Calculated properties

At the HSE06 level, Mg2 O3 Zn1 in #164 shows a volume of 9.4 Å³ per atom. According to r²SCAN+rVV10, from the Fermi surface, Ca2Cu2Cl in P63/mmc has a mean plasma frequency of 4.20 eV. At the r2SCAN level, monoclinic V₆C₅ in #12 shows a spin polarisation of the current, negative for the minority spin of 0.0 %, a lowest plasma frequency of any direction of 2.91 eV, a highest plasma frequency of any direction of 3.50 eV, a resistivity times mean free path of 13.5 10⁻¹⁶ Ω m², a resistivity times mean free path, along the best axis of 11.1 10⁻¹⁶ Ω m² and a resistivity times mean free path, along the worst axis of 15.6 10⁻¹⁶ Ω m². According to HSE06, Ga2 Mg1 Se4 in #164 has a calculated least direct gap of 1.27 eV. In experiments on Ga2 Mg1 Se4 (defect chalcopyrite-like, tetragonal, I-4), the band gap is 2.96 eV (powder, 300 K, UV-Vis-NIR diffuse reflectance).